DFT results

* rhombohedral ordered Sc0.5Al0.5N (R3m): PET-OMAD-S (machine-learned potential) (remark: without LO-TO splitting) highest zone-center phonon 689 cm⁻¹
* trigonal ordered Sc0.5In0.5N (P3m1): PET-OMat-S+D3(BJ) (machine-learned potential) (remark: without LO-TO splitting) highest zone-center phonon 569 cm⁻¹
* hexagonal RbSnAs (P63mc): PET-MAD-S 1.6 (machine-learned potential) (remark: without LO-TO splitting) highest zone-center phonon 200 cm⁻¹
* fluorite cadmium difluoride (Fm-3m), ε_biax = +0.8% in the (001) plane: DFT-PBEsol (remark: without LO-TO splitting) highest zone-center phonon 307 cm⁻¹; vs measured: unstrained CdF2 (Fm-3m): highest zone-centre phonon 315 cm⁻¹ (300 K, Raman scattering)
* TaWMoRu (F-43m): MACE-MPA-0 (machine-learned potential) (remark: without LO-TO splitting) highest zone-center phonon 214 cm⁻¹
* O3-NaScO2 (R-3m), +2% biaxial strain in the (0001) plane: DFT-PBEsol (remark: without LO-TO splitting) highest zone-center phonon 511 cm⁻¹
* HfIr3 (Pm-3m), +1.2% biaxial strain in the (001) plane: DFT-r2SCAN (remark: without LO-TO splitting) highest zone-center phonon 171 cm⁻¹
* tetragonal Ir2CuAl (P4/mmm): PET-OMAD-S (machine-learned potential) (remark: without LO-TO splitting) highest zone-center phonon 317 cm⁻¹
* rhombohedral cadmium germanium nitride (R-3m): DFT (LDA) (remark: without LO-TO splitting) highest zone-center phonon 611 cm⁻¹
* rhombohedral NaInSe2 (R-3m): DFT-PBEsol (remark: without LO-TO splitting) highest zone-center phonon 201 cm⁻¹
* cubic VNb (Pm-3m), in the VMn lattice: DFT-PBEsol (remark: without LO-TO splitting) highest zone-center phonon 374 cm⁻¹
* cubic AuIn2 (Fm-3m), external pressure of 4 GPa: DFT-PBEsol (remark: without LO-TO splitting) highest zone-center phonon 136 cm⁻¹